* ZnBi (Pbca, no. 61): DFT (PBEsol) unit cell dimension a 6.370 Å, cell parameter along the b axis 7.923 Å, cell length c 8.278 Å, density 8.724 g/cc, average nearest-neighbor distance 2.680 Å, closest atom–atom distance 2.635 Å
* Ge2SSe (Pmc21): rev-vdW-DF2 unit cell dimension a 3.787 Å, cell parameter along the b axis 4.357 Å, cell length c 10.82 Å, density 4.767 g/cc, average nearest-neighbor distance 2.486 Å, average interlayer distance d 5.411 Å
* InGa$_{3}$Se$_{3}$S (P3m1, no. 156): PBE+D3(BJ) unit cell dimension a 3.794 Å, cell length c 15.92 Å
* TaWMoP$_{3}$ (P3m1, no. 156): r2SCAN meta-GGA unit cell dimension a 3.256 Å, cell length c 9.710 Å
* AgAl$_{4}$ (C2/m, no. 12): DFT (PBEsol) unit cell dimension a 9.405 Å, cell parameter along the b axis 2.855 Å, cell length c 6.987 Å, density 4.393 g/cc, average nearest-neighbor distance 2.806 Å, angle β between the conventional lattice vectors a and c 119.6 °
* palladium (Pd) (I4/mmm, no. 139), at a (001) biaxial strain of +1%: DFT (PBEsol) unit cell dimension a 2.767 Å, cell length c 3.817 Å
* WGe (P2$_{1}$3, no. 198), P replacing Ge (P$_{\mathrm{Ge}}$), P doping level: 25%: r2SCAN meta-GGA unit cell dimension a 4.937 Å, average distance from the dopant site to its 13 nearest neighbors 2.827 Å, relative change in volume per atom -2.023 %
* V$_{5}$B$_{2}$Si (Fmmm, no. 69): r2SCAN meta-GGA unit cell dimension a 8.142 Å, cell parameter along the b axis 8.144 Å, cell length c 10.71 Å
* Cd$_{3}$ZnSe$_{4}$ (P3m1, no. 156): DFT (PBEsol) unit cell dimension a 4.207 Å, cell length c 13.87 Å
* chromium tantalate (CrTaO$_{4}$) (Cmmm, no. 65): DFT (PBE) unit cell dimension a 6.514 Å, cell parameter along the b axis 6.637 Å, cell length c 3.072 Å, density 7.425 g/cc, average nearest-neighbor distance 1.995 Å, closest atom–atom distance 1.984 Å
* Cd$_{5}$ZnS$_{5}$Se (P3m1, no. 156), In replacing Cd (In$_{\mathrm{Cd}}$) (site 2 of 5), 1 out of 20: r2SCAN meta-GGA unit cell dimension a 4.129 Å, cell length c 20.43 Å, average distance from the dopant site to its 4 nearest neighbors 2.570 Å, relative change in volume per atom 0.713 %
* TiP-type zirconium monoarsenide: r2SCAN meta-GGA unit cell dimension a 3.831 Å, cell length c 12.90 Å; vs experimental value: a = 3.805 Å (powder X-ray diffraction)
* LiMg7 (P-6m2), Zr substituting for Li, 11.1% Zr: r2SCAN meta-GGA unit cell dimension a 6.343 Å, cell length c 5.100 Å, average distance from the dopant site to its 12 nearest neighbors 3.155 Å, relative change in volume per atom 0.356 %
* rhombohedral LaGaO3 (R-3c): DFT (PBEsol) unit cell dimension a 5.528 Å, cell length c 13.28 Å; vs experimental value: a = 5.543, c = 13.437 Å (trigonal)
* Ti$_{3}$Si$_{3}$N$_{8}$ (P-6, no. 174), Sb replacing Ti (Sb$_{\mathrm{Ti}}$), 1 out of 6: DFT (PBEsol) unit cell dimension a 8.067 Å, cell length c 3.051 Å, average distance from the dopant site to its 4 nearest neighbors 2.019 Å, relative change in volume per atom 1.987 %
* In3Ga3PAs5 (R3), Pb substituting for In (site 3 of 3), 1 in 12: DFT (PBEsol) unit cell dimension a 7.153 Å, cell length c 20.43 Å, average distance from the dopant site to its 4 nearest neighbors 2.701 Å, relative change in volume per atom 0.881 %
* Pt$_{2}$CuAl (P4/mmm, no. 123): r2SCAN meta-GGA unit cell dimension a 3.970 Å, cell length c 3.493 Å
* Li4AgInSn2 (R-3m), Zn substituting for Ag, 1 in 4: DFT (PBEsol) unit cell dimension a 4.641 Å, cell length c 22.79 Å, average distance from the dopant site to its 8 nearest neighbors 2.816 Å, relative change in volume per atom -0.031 %
* TaNbN (P3m1), V substituting for Ta, 1 in 9: DFT (PBEsol) unit cell dimension a 3.086 Å, cell length c 4.796 Å, average distance from the dopant site to its 3 nearest neighbors 2.044 Å, relative change in volume per atom -1.041 %
* Ga$_{3}$ScAl$_{2}$N$_{6}$ (P31m, no. 157), Pb replacing Ga (Pb$_{\mathrm{Ga}}$), Pb doping level: 11.1%: DFT (PBE) unit cell dimension a 5.683 Å, cell length c 5.226 Å, average distance from the dopant site to its 4 nearest neighbors 2.292 Å, relative change in volume per atom 3.232 %
* Ga$_{4}$PSb$_{3}$ (Amm2, no. 38): DFT (PBEsol) unit cell dimension a 4.203 Å, cell parameter along the b axis 8.413 Å, cell length c 11.90 Å, density 5.328 g/cc, average nearest-neighbor distance 2.507 Å, Ga–neighbour distance averaged over the 4 closest atoms 2.578 Å
* ZnTe (R3m), Cl substituting for Te, under +2% of biaxial strain in the (111) plane, 6.25% Cl: DFT (PBE) unit cell dimension a 4.458 Å, cell length c 10.50 Å, average distance from the dopant site to its 4 nearest neighbors 2.826 Å, relative change in volume per atom -0.402 %
* stannite-type CuZn$_{2}$GaSe$_{4}$: DFT (PBEsol) unit cell dimension a 5.614 Å, cell length c 11.18 Å
* titanium orthosilicate (TiSiO$_{4}$) (Pnc2, no. 30): DFT (PBE) unit cell dimension a 4.757 Å, cell parameter along the b axis 4.405 Å, cell length c 5.226 Å